Calculated properties

| compound | space group | case | functional | remark | heat of formation [eV atom⁻¹] | experiment |
|---|---|---|---|---|---|---|
| orthorhombic HfScGaAl | Imma, no. 74 | - | MACE-MPA-0 (machine-learned potential) | - | -0.42 | - |
| orthorhombic HfTaSi | Ima2, no. 46 | - | SevenNet-l3i5 (machine-learned potential) | - | -0.61 | - |
| Hf2ZrC3 | Immm | - | MACE-MPA-0 (machine-learned potential) | - | -0.97 | - |
| orthorhombic Ta2AsP | Imm2, no. 44 | - | PET-OMat-S (machine-learned potential) | - | -0.72 | - |
| monoclinic Sc4InAl2GaN8 | P2/m, no. 10 | - | PBEsol | - | -1.25 | - |
| orthorhombic aurous sulfate (Au2SO4) | Fddd, no. 70 | - | MACE-MPA-0+D3(BJ) (machine-learned potential) | - | -0.77 | - |
| rhombohedral MgNi4S6 | R-3, no. 148 | - | MACE-MPA-0 (machine-learned potential) | - | -0.42 | - |
| BiSb3Te5Se | - | two-dimensional structure | PBEsol | - | -0.13 | - |
| monoclinic copper germanium selenide (Cu2GeSe3) | Cc, no. 9 | - | PBEsol | - | -0.23 | formation enthalpy = -173.9 kJ/mol (powder, 298 K, EMF with a solid Cu+ electrolyte) |
| 2H-tantalum disulphide | P63/mmc, no. 194 | - | PBE+D3(BJ) | - | -1.17 | formation enthalpy = -354 kJ/mol (powder, Kubaschewski's thermochemical tables) |
| monoclinic Zn6AsP2Br3 | P2, no. 3 | - | PBEsol | - | -0.37 | - |
| monoclinic Bi2Sb4Te9 | Cm, no. 8 | - | PBE+D3(BJ) | - | -0.16 | - |
| alpha-aluminum(III) oxide | - | - | PBE+rVV10L | - | -3.10 | formation enthalpy = -1675.7 kJ/mol, or -3.4735 eV/atom (α) |
| orthorhombic Sn2SiGeO8 | Cmmm, no. 65 | - | PBE | - | -1.76 | - |
| rhombohedral SnGeSeTe | R3m, no. 160 | - | PBE | - | -0.25 | - |
| IrCu | R-3m | - | BLYP | doubtful: it includes the strain energy of another functional's geometry | 0.12 | - |